PET-OMAD-S (machine-learned potential) run on orthorhombic CuLaSrS3 (space group No. 63), +0.8% uniaxial deformation along [010] finished: total energy per atom referenced to zero strain = 0.184 meV per atom, tension-positive uniaxial stress = 0.322 GPa
PET-OMat-S (machine-learned potential) run on trigonal ordered ZrS0.8Se1.2 (space group No. 156) (remark: doubtful: it includes the strain energy of another functional's geometry) finished: formation energy per atom = -1.43 eV atom⁻¹
r2SCAN+D3(BJ) run on trigonal ordered Hf0.8Zr0.2S1.8Te0.2 (space group No. 156), biaxially strained by -0.5% in the (0001) plane finished: mean density of states in a window of roughly ±0.4 eV centred on E_F = 0.167 states/eV per atom, total energy per atom referenced to zero strain = 0.663 meV per atom, average in-plane normal stress (+ tensile, − compressive) = -0.793 GPa
HSE06 run on monoclinic Be3Hg2Se3Te2 (space group No. 8), +1% uniaxial deformation along [010] finished: unit cell dimension a = 13.38 angstrom, b = 4.036 angstrom, unit-cell parameter c = 9.958 angstrom, mass per unit volume = 6.475 g cm⁻³, mean NN distance = 2.370 angstrom, min. Be–1NN distance = 2.206 angstrom
PBEsol run on V2MoAl (space group P42/mmc), -1% uniaxial strain along [110] finished: volume = 13.9 Å3/atom
MS-PBEl run on tetragonal Ag2SrGeSi (space group No. 107) finished: volume = 20.8 Å3/atom
LDA (VWN) run on tetragonal Au4CoRu4 (space group No. 139) finished: total magnetic moment per atom = 0.31 μB/atom
PBEsol+DMFT run on MnFe2PtNi2 (space group P4mm), +2% biaxial strain in the (001) plane finished: highest long-lived on-site d-electron moment in the paramagnetic (PM) phase = 3.510 Bohr magnetons, largest instantaneous d-electron local moment = 3.676 Bohr magnetons
rev-vdW-DF2 run on cubic AlFe (space group No. 221) finished: volume = 11.7 Å3/atom; vs experiment: volume = 12.32 Å³/atom (diffraction)
AK13 run on trigonal Al6N2P3As (space group No. 156) finished: electron effective mass m* = 0.26 mₑ
MACE-MPA-0 (machine-learned potential) run on trigonal U2N2S (space group No. 164) finished: formation energy per atom = -1.62 eV atom⁻¹
optB88-vdW run on orthorhombic WNb2TaTe8 (space group No. 44) (remark: doubtful: it includes the strain energy of another functional's geometry) finished: formation energy per atom = -0.26 eV atom⁻¹
LDA run on AuZn5 (space group Cmmm) finished: optical reflectivity at a wavelength of 589 nm = 85.87 %, refractive index at a wavelength of 589 nm = 1.129, imaginary part of the refractive index at 589 nm = 5.236, refractive index at a wavelength of 193 nm = 0.626, imaginary part of the refractive index at 193 nm = 1.719
HSE06 run on monoclinic CuAg2FrTe2 (space group No. 12), fixed FrAg2CuSe2 cell finished: mean NN distance = 2.733 angstrom, mean distance d_avg of the 3 nearest atoms from the Te site = 2.588 angstrom
LDA run on rhombohedral Bi (space group No. 166), +1.5% uniaxial deformation along [11-20] finished: volume = 33.6 Å3/atom; vs experiment: unstrained Bi (R-3m): volume = 35.07 Å³/atom (78 K, diffraction)
HSE06+D3 run on C13H12Cl2N2OZn (space group P-1) (remark: doubtful) finished: m_h* (harmonic average over directions) = 6.596 mₑ